* CaLaAl2 (Amm2): r²SCAN density 3.68 g/cm³, energy above competing phases 60 meV/atom, cohesive energy 3.65 eV/atom, states at Fermi level 0.82 per eV per atom
* Cs2NbOF5 (I4mm): r²SCAN electronic permittivity by r2SCAN 2.24
* ScCrZrO5 (Cmc2_1): GGA-PBE calculated least direct gap 1.05 eV
* FeO(SO4) (C2/c): r2SCAN+U magnetic moment 0.00 μB per atom
* Li2TiGeO5 (P4/nmm): r²SCAN density 3.69 g/cm³, energy above competing phases 1 meV/atom, cohesive energy 5.41 eV/atom
* CsCuTe (P6_3/mmc): HSEsol volume 32.6 Å³ per atom
* Na2PtAs2 (Cmcm): r²SCAN formation energy -0.53 eV per atom
* W2OsBe3 (P63/mmc): GGA-PBE volume 11.8 Å³ per atom
* caesium iodide (CsI) (P-6m2): HSE volume 59.3 Å³ per atom; vs lab value: CsI (Pm-3m): volume = 47.62 Å³/atom (diffraction)
* Mg3O(CO3)2 (P-62m): HSEsol volume 10.9 Å³ per atom
* Li5V3O8 (C2): r²SCAN volume 8.4 Å³ per atom
* CoWF6 (C2): r2SCAN+U volume 12.7 Å³ per atom
* Fe3Cl8 (P-3): r2SCAN+U+rVV10 magnetic moment 0.55 μB per atom
* SrMg4SiSb2 (R-3m): r²SCAN formation energy -0.65 eV per atom
* Rb4AuTlSn3 (Cc): GGA-PBE volume 41.2 Å³ per atom
* SrMg2Bi2 (P-3m1): HSEsol calculated least direct gap 1.14 eV, density 5.90 g/cm³, energy above competing phases -102 meV/atom
* CrV2O7 (C2/m): r²SCAN (remark: the magnetic order is undecided) magnetic moment 0.20 μB per atom
* CsKSn2Bi2 (P3m1): HSE formation energy -0.30 eV per atom
* ThCuAsO (P4/nmm): r²SCAN formation energy -2.11 eV per atom
* Au2AlCrO4 (R-3m): r2SCAN+U volume 11.6 Å³ per atom
* BaLaScO4 (Cmc2_1): GGA-PBE formation energy -3.21 eV per atom
* LiSiBO4 (I-4): AFQMC on cohesion (against r2SCAN) correction by AFQMC to the cohesive energy 0.01 eV per atom
* BiCdO2I (I4mm): HSE calculated least direct gap 2.83 eV; vs lab value: BiCdO2I (alloy, I4/mmm): band gap = 2.52 eV (nanostructure, optical absorption edge)
* scheelite-type rubidium metaperiodate: r²SCAN calculated band gap 3.26 eV
* EuAuAs (P63/mmc): r²SCAN volume 23.6 Å³ per atom
* K2Mn2MoN4 (P4_2/nnm): r²SCAN formation energy -0.38 eV per atom
* Ba4ZrTi3O12 (R3m): r2SCANh formation energy -3.48 eV per atom
* PrInN2 (Pna2_1): GGA-PBEsol (remark: 4f moments left out) magnetic moment 0.00 μB per atom
* CsAuI2Br (I4/mmm): r2SCAN+rVV10 density 5.79 g/cm³, energy above competing phases -1 meV/atom, cohesive energy 2.69 eV/atom
* MnNi2 (Fd-3m): GGA-PBE density 7.89 g/cm³, energy above competing phases 96 meV/atom, cohesive energy 4.50 eV/atom, states at Fermi level 1.17 per eV per atom
* MnNiCuSb (F-43m): r²SCAN formation energy -0.04 eV per atom
* NaTlSn2 (I4/mmm): r²SCAN magnetic moment 0.00 μB per atom